compound & symmetry & system & expt. & method & remark & result \\
\hline
Hf2PdSi2 & Immm & (100) surface, 5.7 Å film & - & r²SCAN & - & mean nearest-neighbour distance 2.533 Å; film thickness (nucleus to nucleus) 3.887 Å; closest atom–atom distance 2.352 Å \\
TiAu8 & I4/mmm & - & - & r²SCAN & - & density ρ 17.19 g/cm3; mean nearest-neighbour distance 2.846 Å; a-axis lattice constant 8.895 Å; c lattice constant 3.964 Å; average bond length from Au to its 12 closest atoms 2.919 Å \\
SnGe2SiSe8 & P2 & Sb substituting for Se (next to 1 Si and 1 Sn), 1 in 16 & - & GW (G₀W₀@r2SCAN) & - & calculated widest band gap in the vicinity of the Fermi level 1.229 eV; calculated occupied-unoccupied gap 1.229 eV \\
delafossite ScCuO$_2$ & R$\bar{3}$m & $\mathrm{Sn_{Sc}}$, sublattice concentration 1/13 & undoped ScCuO2 (3-layer polytype, R-3m): optical gap = 3.88 eV (powder, UV-vis absorption spectra) & HSE & - & calculated widest band gap in the vicinity of the Fermi level 1.843 eV; calculated occupied-unoccupied gap 1.033 eV; total magnetization of the cell 1 μB; highest spin moment of any atom 0.356 μB \\
monoclinic TaSn$_2$S$_3$Se$_3$ & Cm & - & - & rev-vdW-DF2 & doubtful: the average over energy may be far from the value at the Fermi level itself, and can even change the other way & average DOS within approximately ±0.4 eV of the Fermi level 0.299 states/eV per atom \\
tetragonal CeNiB$_4$ & I4/mmm & neutral $\mathrm{V_{Ni}}$, pure-element reservoirs, 24-atom supercell & - & HSE & doubtful: it includes the strain energy of another functional's geometry & formation enthalpy 2.43 eV \\
cubic MgHfZn$_2$ & Fm$\bar{3}$m & - & - & PET-OMat-S (machine-learned potential) & without LO-TO splitting & ω$_{max}$(Γ) 243 cm^-1 \\
rhombohedral Ga$_7$Te$_{10}$ & R32 & $\mathrm{In_{Ga}}$ (site 1 of 3), sublattice concentration 1/14 & - & HSE & doubtful: it includes the strain energy of another functional's geometry & ΔE$_{sub}$ 0.00 eV \\
tetragonal MgZn$_2$WN$_4$ (1 0 0) surface & I$\bar{4}$2m & film 11.7 angstroms in thickness & - & r²SCAN & - & IP 5.92 eV \\
V$_4$Rh$_5$ & - & (100) film, ≈8-Å-thick layer, film plane {110} in the underlying cubic frame, outermost Rh exchanged for Ir & - & GGA-PBEsol & - & mean nearest-neighbour distance 2.485 Å; thickness excluding van der Waals radii 6.634 Å; nearest-neighbor distance between a substituted site and the rest of the film 2.384 Å \\
trigonal Sc$_3$RhGa$_3$Si$_2$ & P31m & $\mathrm{Mg_{Sc}}$, sublattice concentration 1/9 & - & HSE & - & average DOS within approximately ±0.4 eV of the Fermi level 0.217 states/eV per atom \\
triclinic Sn$_2$Si$_4$C$_3$Ge$_3$ & P1 & neutral $\mathrm{Si_{Sn}}$ (next to 1 C), pure-element reservoirs, 24-atom supercell & - & r2SCAN+SOC & doubtful: it includes the strain energy of another functional's geometry & formation enthalpy -0.93 eV \\
rhombohedral SrPbSe$_2$ (11$\bar{2}$0) surface & R$\bar{3}$m & film 8.7 angstroms in thickness & - & r²SCAN & - & surface energy per unit area 0.53 J m-2 \\
triclinic Mg$_2$AlGa$_3$S$_4$Se$_4$ & P1 & - & - & PET-OMAD-S (machine-learned potential) & - & average volume per atom 23.3 Å^3/atom \\
Ta$_2$Nb$_5$ & - & (0001) film, ≈13-Å-thick layer, film plane {111} in the underlying cubic frame, outermost Ta exchanged for Mo & - & WC & - & average DOS within approximately ±0.2 eV of the Fermi level 1.167 states/eV per atom \\
trigonal Ca$_4$Mg$_3$H$_{14}$ & P31m & neutral $\mathrm{Mg_{Ca}}$ (site 2 of 2), pure-element reservoirs, 63-atom supercell & - & rSCAN & doubtful: it includes the strain energy of another functional's geometry & formation enthalpy 1.77 eV \\